Calculated properties

According to HSE06, monoclinic La<sub>3</sub>YSc<sub>4</sub>O<sub>12</sub> (Pm) has a calculated direct gap E<sub>g</sub>^dir of 5.92 eV.
At the HSE06 level, rock-salt SrO (Fm-3m) shows a calculated direct gap E<sub>g</sub>^dir of 4.89 eV. As measured, it has a smallest direct gap of 5.79 eV (NaCl structure, 2 K, at X).
According to HSE06, K2Pt3SnSe6 (P-3m1) has a calculated direct gap E<sub>g</sub>^dir of 2.05 eV and a calculated fundamental gap including spin–orbit effects of 2.00 eV.
At the HSE06 level, orthorhombic Mg<sub>2</sub>ZnO<sub>3</sub> (Cmc2<sub>1</sub>) shows a calculated direct gap E<sub>g</sub>^dir of 4.29 eV and a ρ of 3.78 g/cm3.
According to HSE06, Ba2AgScO4 (P4/mmm) has a calculated direct gap E<sub>g</sub>^dir of 3.31 eV and a calculated fundamental gap including spin–orbit effects of 3.12 eV.
According to HSE06, Rb2MgMoO2(PO4)2 (P1) has a calculated direct gap E<sub>g</sub>^dir of 3.75 eV.
At the HSE06 level, orthorhombic HgCd<sub>2</sub>TeSe<sub>2</sub> (Cmc2<sub>1</sub>) shows a calculated direct gap E<sub>g</sub>^dir of 1.00 eV.
According to r2SCANh, GaAl3N4 (Pm) has a calculated direct gap E<sub>g</sub>^dir of 4.95 eV, a calculated fundamental gap including spin–orbit effects of 4.94 eV, a ρ of 4.05 g/cm3 and an energy above the lowest-energy combination of other phases of 5 meV/atom. As measured, GaAl3N4 (alloy, P63mc) has a band gap of 5.2 eV (film, doped, 295 K, photoluminescence).
According to HSE06+D3, cubic Hg<sub>3</sub>CdTe<sub>4</sub> (P-43m) has a calculated direct gap E<sub>g</sub>^dir of 0.44 eV, a calculated fundamental gap including spin–orbit effects of 0.14 eV, a ρ of 7.60 g/cm3 and an energy above the lowest-energy combination of other phases of 3 meV/atom.
According to HSE06, orthorhombic Nd<sub>3</sub>NSe<sub>3</sub> (Pnma) (remark: 4f levels left out) has a calculated direct gap E<sub>g</sub>^dir of 1.73 eV and a calculated fundamental gap including spin–orbit effects of 1.67 eV.
At the HSE06 level, rhombohedral CuPO<sub>3</sub> (R-3) shows a calculated direct gap E<sub>g</sub>^dir of 3.73 eV.
At the HSE06 level, orthorhombic Li<sub>2</sub>Tl<sub>2</sub>SnTe<sub>4</sub> (Fmm2) shows a calculated direct gap E<sub>g</sub>^dir of 1.19 eV and a calculated fundamental gap including spin–orbit effects of 0.96 eV.
At the HSE06 level, Ba2ThO4 (Pbam) shows a calculated direct gap E<sub>g</sub>^dir of 4.70 eV, a calculated fundamental gap including spin–orbit effects of 4.30 eV, a ρ of 7.05 g/cm3 and an energy above the lowest-energy combination of other phases of -22 meV/atom.
According to HSE06, ZnIn2SnP4 (I-42m) has a calculated direct gap E<sub>g</sub>^dir of 1.52 eV.
According to r2SCANh, cubic InN has a calculated direct gap E<sub>g</sub>^dir of 0.41 eV, a ρ of 6.92 g/cm3 and an energy above the lowest-energy combination of other phases of 15 meV/atom. In the lab, it shows a band gap of 0.61 eV (zincblende, direct) and a density of 6.97 g/cm³ (cubic, X-ray).
At the HSE06 level, ilmenite-type TiSnO<sub>3</sub> shows a calculated direct gap E<sub>g</sub>^dir of 2.65 eV.
According to r²SCAN, chalcopyrite ZnSiAs<sub>2</sub> has a calculated direct gap E<sub>g</sub>^dir of 1.42 eV. As measured, it has a smallest direct gap of 2.13 eV (chalcopyrite, 300 K, A transition, pseudodirect material).
At the PBE0 level, rhombohedral MgHfO<sub>3</sub> (R3c) shows a calculated direct gap E<sub>g</sub>^dir of 7.66 eV, a ρ of 7.32 g/cm3 and an energy above the lowest-energy combination of other phases of 30 meV/atom.
At the HSE06 level, monoclinic Rb<sub>2</sub>SiS<sub>3</sub> (C2/m) shows a calculated direct gap E<sub>g</sub>^dir of 4.00 eV.
At the HSE06 level, tetragonal ZnIn<sub>2</sub>GeN<sub>4</sub> (I-42m) shows a calculated direct gap E<sub>g</sub>^dir of 1.56 eV and a calculated fundamental gap including spin–orbit effects of 1.55 eV.
According to HSE06, monoclinic Gd<sub>2</sub>O<sub>3</sub> (C2/m) has a calculated direct gap E<sub>g</sub>^dir of 5.52 eV. In the lab, Gd2O3 (C2/m) shows an optical gap of 5.1 eV (roughly, at an unstated temperature, by electron energy-loss spectroscopy, on a thinned polycrystal).
According to HSE06, Li2HgSnSe4 (Pc) has a calculated direct gap E<sub>g</sub>^dir of 2.18 eV. In experiments on Li2HgSnSe4 (Pmn21), the band gap is 1.93 eV (single crystal).
At the HSE06 level, tetragonal Ga<sub>4</sub>GeSb<sub>2</sub>Se (I-4) shows a calculated direct gap E<sub>g</sub>^dir of 0.89 eV and a calculated fundamental gap including spin–orbit effects of 0.73 eV.
At the HSE06 level, xenotime YPO4 (I41/amd) shows a calculated direct gap E<sub>g</sub>^dir of 8.04 eV and a calculated fundamental gap including spin–orbit effects of 7.83 eV. As measured, it has an optical gap of 8.55 eV (powder, 7 K, exciton peak in VUV luminescence excitation spectrum) and a band gap of 8.1 eV.